Experimentally, RbBr (Fm-3m) has a volume of 40.65 Å³/atom (diffraction). According to MS2, NaCl-type RbBr has a volume of 41.8 Å³ per atom. According to MACE-MPA-0 (machine-learned potential), Ru1 W3 (space group Pm-3n, no. 223) has a volume of 15.1 Å³ per atom. Experiment gives unstrained WSe2 (P63/mmc) a volume of 20.26 Å³/atom (diffraction). At the rev-vdW-DF2 level, 2H-WSe₂ (space group P6₃/mmc, no. 194) (biaxially strained by +1.5% in the (0001) plane) shows a volume of 21.1 Å³ per atom. At the MACE-MPA-0 (machine-learned potential) level, K2 Nb1 Se6 Ta1 (space group Pmm2, no. 25) shows a volume of 29.2 Å³ per atom. According to PET-MAD-S 1.6+D3(BJ) (machine-learned potential), K2 Nb1 O6 Ta1 (space group Fm-3m, no. 225) (pressure: 5 GPa) has a volume of 12.3 Å³ per atom. At the MACE-MPA-0 (machine-learned potential) level, B3 O6 Sc1 (space group C2, no. 5) shows a volume of 11.9 Å³ per atom. According to DFT-r2SCAN, Nb3 S8 Ta1 (space group P2/m, no. 10) has a volume of 19.9 Å³ per atom. At the PET-MAD-S 1.6 (machine-learned potential) level, CuAu-ordered Ga₂PAs (space group P-4m2, no. 115) shows a volume of 21.5 Å³ per atom. At the PET-MAD-S 1.6 (machine-learned potential) level, Cd1 Pb1 Se1 Te1 (space group R3m, no. 160) (biaxially strained by -1.5% in the (0001) plane) shows a volume of 28.3 Å³ per atom. At the PET-MAD-S 1.6 (machine-learned potential) level, B3 Ga2 In1 N6 (space group P3m1, no. 156) (pressure: 1.5 GPa) shows a volume of 9.2 Å³ per atom. When Au (Fm-3m) is measured, the volume is 16.96 Å³/atom (diffraction). According to WC, Au has a volume of 17.3 Å³ per atom. Measurements on unstrained Ba2 O3 Pd1 (Immm) find a volume of 17.39 Å³/atom (diffraction). At the DFT (LDA) level, Ba2 O3 Pd1 (space group Immm, no. 71) (biaxially strained by -1.5% in the (001) plane) shows a volume of 16.3 Å³ per atom. According to DFT-r2SCAN, O6 Sr2 Ti1 Zr1 (space group Fm-3m, no. 225) (uniaxial strain ε = -1% along [001]) has a volume of 13.0 Å³ per atom. Experimentally, unstrained Pt3 Ta1 (Pmmn) has a volume of 15.39 Å³/atom (diffraction). According to PET-OMat-S (machine-learned potential), Pt3 Ta1 (space group Pmmn, no. 59) (biaxially strained by -1% in the (001) plane) has a volume of 15.7 Å³ per atom. According to MACE-MPA-0 (machine-learned potential), GeSi7C7Sn (space group P3m1) (-0.5% uniaxial strain along [0001]) has a volume of 12.2 Å³ per atom. At the PET-OMat-S (machine-learned potential) level, C2 W1 Zr1 (space group P-6m2, no. 187) shows a volume of 11.5 Å³ per atom. When unstrained Se (P3121) is measured, the volume is 26.10 Å³/atom (diffraction). According to PBE+D3(BJ), gray selenium (Se) (biaxially strained by -1% in the (0001) plane) has a volume of 24.1 Å³ per atom. According to PW91, Al4 As5 In2 P1 (space group Cm, no. 8) has a volume of 25.1 Å³ per atom. At the DFT-PBEsol level, TiWSi4 (space group Amm2) (-1.2% biaxial strain in the (001) plane) shows a volume of 13.7 Å³ per atom. According to DFT-r2SCAN, Nb2 O5 Rb1 (space group Cmmm, no. 65) (biaxially strained by -0.75% in the (001) plane) has a volume of 12.6 Å³ per atom. According to rev-vdW-DF2, Ge8SSe7 (space group Cm) (-1.5% uniaxial strain along [010]) has a volume of 23.3 Å³ per atom. At the DFT-PBEsol level, Ag1 Hf2 (space group I4/mmm, no. 139) shows a volume of 19.8 Å³ per atom. Experiment gives KMgF3 (Pm-3m) a volume of 12.70 Å³/atom (diffraction). At the DFT-r2SCAN level, perovskite KMgF3 (space group Pm-3m) shows a volume of 12.6 Å³ per atom. According to DFT-PBEsol, Co1 Li2 Mn2 O8 (space group C2/m, no. 12) (biaxially strained by +1% in the (001) plane) (remark: doubtful) has a volume of 10.1 Å³ per atom. At the DFT-PBEsol level, As1 Bi1 (space group R3m, no. 160) shows a volume of 27.2 Å³ per atom. At the DFT-r2SCAN level, Al1 Cu2 O4 Sc1 (space group P-3m1, no. 164) shows a volume of 11.3 Å³ per atom. Experimentally, As1 Cu1 Pt1 S2 (Cmc21) has a volume of 17.45 Å³/atom (diffraction). At the DFT-r2SCAN level, As1 Cu1 Pt1 S2 (space group Cmc2₁, no. 36) shows a volume of 17.5 Å³ per atom. At the DFT-PBEsol level, Ga3Al2N5 (space group R3m) shows a volume of 11.0 Å³ per atom. According to DFT-PBE, Se4 Sn1 Zr1 (space group I-4, no. 82) (biaxially strained by +3% in the (001) plane) has a volume of 35.6 Å³ per atom. When MnPtSn (F-43m) is measured, the volume is 20.48 Å³/atom (diffraction). At the PET-OMat-S (machine-learned potential) level, half-Heusler MnPtSn (space group F-43m) shows a volume of 20.0 Å³ per atom. According to PET-MAD-S 1.6 (machine-learned potential), As1 Ga1 In1 Sb1 (space group Pmm2, no. 25) (biaxially strained by -1.5% in the (001) plane) has a volume of 28.2 Å³ per atom. According to DFT (LDA), O6 Si2 Sn1 (space group C2, no. 5) has a volume of 12.6 Å³ per atom.